When monoclinic ScAgP2O7 (C2, monoclinic) is calculated with r2SCAN, the conduction-band density-of-states effective mass is 0.97 m_e, the N_C (300 K) is 2.4e+19 per cm³, the energy difference between the first and second conduction bands is 0.07 eV, the hole effective mass m_h* is 3.3 m_e, the DOS effective mass m*_DOS (holes) is 6.9 m_e and the effective density of states at the valence band edge at 300 K is 4.5e+20 per cm³.
When Y8CuAl2 (C2/m) is calculated with r2SCAN, the modulus of rigidity is 22.8 GPa, the elastic modulus is 59.0 GPa, the ν is 0.29, the density ρ is 4.54 g cm⁻³, the bulk modulus under hydrostatic loading is 46.8 GPa and the A^U is 1.6.
When tetragonal Co4Y (I4/mmm, tetragonal) is calculated with r2SCAN, the average atomic basin volume of yttrium from Bader analysis is 14.5 Å3 and the average atomic basin volume of cobalt from Bader analysis is 14.9 Å3.
When monoclinic Pt4Rh4Ti (Cm, monoclinic) is calculated with r2SCAN, the Fermi-level density of states is 1.02 per eV per atom.
When tetragonal Cu3Pt4W (I4/mmm, tetragonal) is calculated with r2SCAN, the mean atomic volume is 14.0 Å³/atom.
We ran r2SCAN+rVV10 on triclinic Na2B2O4(OH)4·6H2O (P-1, triclinic) and found that its hole mass m_h at 7 degrees from [01−1] is 9.6 m_e, its hole mass m_h at 9 degrees from [101] is 22 m_e and its hole mass m_h at 22 degrees from [1−10] is 47 m_e.
When triclinic Cu3Mn2F12·12H2O (P-1, triclinic) is calculated with r2SCAN+U, the mean atomic volume is 8.5 Å³/atom. Experiment gives it a volume of 8.80 Å³/atom (diffraction).
We ran r2SCAN on tetragonal Ga3Rh2Co (P4/mmm, tetragonal) and found that its main component V_zz of the EFG tensor at Co is 1.32 ×10²¹ V/m², its Co quadrupolar asymmetry parameter η_Q is 0.74, its abs(C_Q) for Co is 13.4 MHz, its highest nuclear quadrupole resonance frequency of cobalt is 2.71 MHz, its main component V_zz of the EFG tensor at Rh is 1.71 ×10²¹ V/m² and its Rh quadrupolar asymmetry parameter η_Q is 0.57.